DFT results

| crystal | space group | case | theory | remark | calculated E_g (direct) [eV] | measured |
|---|---|---|---|---|---|---|
| GeP | C2/m | freestanding sheet, layer count 1 | LDA | - | 1.769 | bulk GeP (C2/m): band gap = 0.9 eV |
| cuprite-type Ag2O | Pn-3m | (111) surface, 10.7 Å film | HSE06+D3(BJ)-ATM | - | 1.514 | bulk Ag2O (Pn-3m): band gap = 1.2 eV |
| ordered W0.25Mo0.75S2 | Cm | - | GGA-PBE | - | 1.432 | - |
| Ga5AlN6(10-10) surface | P31m | film 14.4 angstroms in thickness | PW91 | - | 2.004 | - |
| HfTiO4 | C2/m | (100) surface, 12.2 Å film | B3LYP | - | 4.062 | - |
| ordered Si0.5Ge0.5 | Imm2 | - | GGA-PBEsol | doubtful: the gap is so narrow that the bands may be crossed or inverted | 0.273 | - |
| PbAl2HfO6(11-20) surface | P-3m1 | film 7.0 angstroms in thickness | HSE06 | - | 2.858 | - |
| MoSeTe | P-3m1 | freestanding sheet, layer count 1 | HSE06@PBE | - | 1.976 | - |
| PtPI | P3m1 | freestanding sheet, layer count 1 | PW91 | - | 1.557 | - |
| alpha-SnO | P4/nmm | sheet, 2 layers | r2SCAN+rVV10 | - | 2.514 | bulk SnO (P4/nmm): smallest direct gap = 2.5 eV |
| ScSbSe2Te | R3m | - | LDA | - | 1.136 | - |
| TlAlPAs | P3m1 | - | HSE06+D3(BJ) | - | 0.493 | - |
| rock-salt KF(001) surface | - | film 15.9 angstroms in thickness | GGA-PBEsol | - | 5.314 | bulk KF (Fm-3m): band gap = 10.8 eV |
| SnTiO4(110) surface | I41md | film 9.5 angstroms in thickness | HSE06 | - | 3.864 | - |
| Cd3SSeTe(11-20) surface | P3m1 | film 4.4 angstroms in thickness | PBE+D3(BJ) | - | 2.178 | - |
| BiInSe2Te | R3m | sheet, 2 layers | optB88-vdW | - | 1.097 | - |
| BiSb3Se2Te4 | Pm | freestanding sheet, 2-layer slab | LDA | - | 0.406 | - |
| Sn3GeO4 | P21 | sheet, 1 layer | rev-vdW-DF2 | - | 2.493 | - |
| SrCa2F6(110) surface | Immm | film 6.5 angstroms in thickness | HSE06@PBE | - | 8.412 | - |
| As2S3 | P-1 | - | HSE06@PBE | - | 2.647 | As2S3 (phase not stated): smallest direct gap = 2.8 eV (single crystal, absorption) |
| Ga5AlAs6(010) surface | Cm | film 12.2 angstroms in thickness | HSE06@PBE | - | 1.627 | - |
| rock-salt RbF | Fm-3m | - | AM05 | - | 5.699 | band gap = 10.3 eV |
| wurtzite BP(10-10) surface | - | film 8.3 angstroms in thickness | GGA-PBEsol | - | 1.639 | BP (F-43m): smallest direct gap = 4.25 eV (film, photo- and electroreflectance) |
| HfPtS4 | P2/m | - | HSE06@PBE | - | 1.839 | - |